DFT results

Formula & Space group & Case & Functional & Remark & Result & observed \\
\hline
monoclinic GaAlZn$_3$O$_6$ & Pm & - & DFT-LDA & - & m$_e$* 0.24 m₀ & - \\
orthorhombic AgRb$_2$Sb & Cmcm & magnesium atom occupying a silver lattice site, 25% Mg-doped & HSE06 hybrid DFT & - & computed max. energy gap near E$_F$ 1.471 eV; computed HOMO-LUMO energy gap ΔE$_{HL}$ 0.000 eV & - \\
trigonal NbTaTiC$_3$ & P3m1 & neutral niobium antisite on the titanium site, 24-atom supercell, referenced to the pure elements & PET-OMat-S (machine-learned potential) & - & energy of formation 0.85 eV & - \\
CdZnSSe & R3m & (11-20) surface, 6.0 Å film & HSE06@PBE & - & ionization potential (IP) 6.42 eV & - \\
PdPtS2 & P2/m & (100) surface, 15.3 Å film & GGA-PBE & - & average nearest-neighbor distance ⟨d$_{NN}$⟩ 2.312 Å; film thickness t from the outermost nuclear positions 13.60 Å; minimum distance between any two atoms 2.265 Å & - \\
monoclinic Ba$_2$GeSe$_2$S$_2$ & P2$_1$/m & - & r2SCAN meta-GGA & - & average S nearest-neighbor distance 2.223 Å & - \\
monoclinic Al$_6$P$_2$As$_3$Sb & Cm & - & PET-MAD-S 1.6 (machine-learned potential) & - & ΔE$_f$ -0.55 eV atom⁻¹ & - \\
rhombohedral NbSe$_2$ & R-3m & ultrathin sheet, number of layers: 3 & PBE+D3(BJ) & - & electron work function 4.98 eV & NbSe2 (P63/mmc): work function 5.9 eV \\
Ta2Si & I4/mcm & (101) surface, 3.9 Å film & DFT-LDA & - & computed band gap 0.00 eV & bulk Ta2Si (I4/mcm): band gap 0 eV (metallic, no gap) \\
In3As2Sb & P3m1 & (11-20) surface, 4.4 Å film & GGA-PBE & - & computed band gap 1.44 eV & - \\
orthorhombic SiC & Imm2 & neutral carbon antisite on the silicon site (site 1 of 3), 30 atoms per supercell & GGA-PBE & - & near-Fermi-level density of states (DOS, window half-width ≈ 0.4 eV) 0.050 states/eV per atom & - \\
tetragonal PbSi$_2$N$_4$ & I-42d & antimony atom occupying a lead lattice site, 1-in-4 replacement & mBJ & doubtful & total spin moment per cell 0.926 μB & - \\
Cd$_{2}$In$_{2}$AlGaO$_{8}$ & C2/m & - & GGA-PBE & - & ΔE$_f$ -1.72 eV atom⁻¹ & - \\
monoclinic Y$_2$GaScN$_4$ & Pm & - & GGA-PBEsol & - & ΔE$_f$ -1.30 eV atom⁻¹ & - \\
beta-Si$_3$N$_4$(0001) surface & - & 7.3 Å thick & WC & doubtful: it includes the strain energy of another functional's geometry & surface energy 2.86 J/m^2 & Si3N4 (phase not stated): mean surface energy 1.8 J/m² (clean powder) \\
orthorhombic LaB$_4$C$_2$ & Amm2 & neutral vacancy on the boron sublattice (8-fold site), 28 atoms per supercell & vdW-DF-C09 & doubtful & near-Fermi-level density of states (DOS, window half-width ≈ 0.4 eV) 0.099 states/eV per atom & - \\
orthorhombic VOCl & Pmmn & ultrathin sheet, 1L nanosheet & PBE+D3(BJ) & - & energy of cleavage 0.26 J/m^2 & - \\
orthorhombic MoWN$_2$(100) surface & Imm2 & 7.2 Å thick & PET-OMAD-S (machine-learned potential) & - & surface energy 2.02 J/m^2 & - \\
Cd3Hg2S5 & R3m & neutral S-on-Hg antisite (site 1 of 2), 30-atom cell, from the pure elements & r²SCAN+D4 & doubtful: it includes the strain energy of another functional's geometry & energy of formation 2.23 eV & - \\
β-FeP$_4$(001) surface & - & 8.2 Å thick & DFT-LDA & doubtful & computed band gap 0.00 eV & bulk FeP4 (monoclinic, P21/c): band gap 0.32 eV (300 K, thermal gap, twice the resistivity activation energy, resistivity vs temperature) \\
PbSn$_3$O$_4$ & - & ultrathin sheet & GGA-PBEsol & - & ΔE$_f$ -1.22 eV atom⁻¹ & - \\
GeSb$_2$Se$_4$ & - & neutral germanium antisite on the antimony site (site 2 of 2) in a sheet, 28-atom supercell, referenced to the pure elements & rev-vdW-DF2 & - & energy of formation -0.01 eV & - \\
monoclinic Zn$_3$Cd$_2$S$_4$Se & Cm & neutral zinc antisite on the cadmium site (next to 3 S and 1 Se), 30 atoms per supercell & HSE06@PBE & - & computed max. energy gap near E$_F$ 1.521 eV; computed HOMO-LUMO energy gap ΔE$_{HL}$ 1.521 eV & - \\
triclinic ZnSiO$_3$ & P-1 & neutral vacancy on the oxygen sublattice (site 2 of 3), 30 atoms per supercell & HSE06@PBE & - & computed max. energy gap near E$_F$ 4.548 eV; computed HOMO-LUMO energy gap ΔE$_{HL}$ 4.548 eV & - \\